DFT results

[r2SCAN meta-GGA] TlBiS2 (R-3m): lattice constant a = 4.121 Å, lattice constant c = 22.27 Å, density = 7.263 g/cm³, mean distance to the nearest neighbour = 2.937 Å, shortest distance from Tl to its first shell of neighbours = 3.205 Å, longest distance from Tl to its first shell of neighbours = 3.205 Å; vs observed: a = 4.1, c = 21.9 Å (x-ray diffraction)
[r2SCAN meta-GGA] Mg₂Pb₂SnS₅ (R3m), uniaxial strain ε = +2.4% along [0001]: lattice constant a = 3.936 Å, lattice constant c = 51.04 Å, density = 5.398 g/cm³, mean distance to the nearest neighbour = 2.779 Å, shortest distance from Sn to its first shell of neighbours = 2.885 Å, longest distance from Sn to its first shell of neighbours = 2.924 Å
[r2SCAN meta-GGA] SC16 gallium arsenide, under biaxial strain of +2.25% in the (111) plane: lattice constant a = 7.042 Å, density = 5.507 g/cm³, mean distance to the nearest neighbour = 2.424 Å, shortest distance from Ga to its first shell of neighbours = 2.412 Å, longest distance from Ga to its first shell of neighbours = 2.558 Å, strain normal to the (111) plane = -1.077 %; vs observed: unstrained GaAs (F-43m): density 5.3165 g/cm³ (300 K)
[r2SCAN meta-GGA] molybdenum diphosphide (Cmc2₁), under biaxial strain of +1% in the (100) plane: lattice constant a = 3.144 Å, lattice constant b = 11.31 Å, lattice constant c = 5.050 Å, density = 5.841 g/cm³, mean distance to the nearest neighbour = 2.279 Å, shortest distance from Mo to its first shell of neighbours = 2.489 Å; vs observed: MoP2 (Cmc21): a = 3.13, b = 11.12 Å (single crystal, single-crystal X-ray diffraction, on the paper's own axes)
[r²SCAN+D3(BJ)] SrBi₂O₄ (C2/m), uniaxial strain ε = -1% along [001]: lattice constant a = 19.30 Å, lattice constant b = 4.333 Å, lattice constant c = 5.976 Å, density = 7.584 g/cm³, mean distance to the nearest neighbour = 2.126 Å, shortest distance from Bi to its first shell of neighbours = 2.010 Å; vs observed: SrBi2O4 (C2/m): a = 19.301, b = 4.356, c = 6.105 Å (X-ray powder diffraction, on the paper's own axes); unstrained SrBi2O4 (C2/m): density 7.392 g/cm³ (from XRD lattice parameters)
[r2SCAN meta-GGA] LaRuC₂ (Cmcm): lattice constant a = 4.362 Å, lattice constant b = 9.852 Å, lattice constant c = 5.336 Å, density = 7.646 g/cm³, mean distance to the nearest neighbour = 1.883 Å
[r2SCAN meta-GGA] eta-AuSn₄ (Ccce), uniaxial strain ε = +0.8% along [001]: lattice constant a = 6.482 Å, lattice constant b = 11.99 Å, lattice constant c = 6.585 Å, density = 8.719 g/cm³, mean distance to the nearest neighbour = 2.892 Å, shortest distance from Au to its first shell of neighbours = 2.892 Å; vs observed: AuSn4 (Ccce): a = 6.547, b = 11.757, c = 6.496 Å (X-ray diffraction, on the paper's own axes); unstrained AuSn4 (η, PtSn4 type, Aea2): density 9.2 g/cm³
[r2SCAN meta-GGA] CuSi (Immm): lattice constant a = 2.508 Å, lattice constant b = 3.645 Å, lattice constant c = 12.10 Å, density = 5.503 g/cm³, mean distance to the nearest neighbour = 2.416 Å